| Crystal | Symmetry | System | Functional | Remark | Result | experiment |
|---|---|---|---|---|---|---|
| TlNi2S2 | I4/mmm, no. 139 | - | DFT (LDA) | - | volume 16.8 Å3/atom | volume 18.36 Å³/atom (diffraction) |
| GaIn5TeSe5 | - | 2D sheet | DFT-PBEsol | doubtful | VBM depth below vacuum 5.64 eV | - |
| ordered Mg0.4Zn0.6O | R3m, no. 160 | N replacing O (site 4 of 5), sublattice concentration 1/15 | PW91 | doubtful: it includes the strain energy of another functional's geometry | substitutional energy 4.66 eV | - |
| MnTi3O8 | P6_3mc, no. 186 | Ta replacing Ti, sublattice concentration 1/6 | B3LYP | doubtful | theoretical widest gap in the density of states around EF 2.868 eV | - |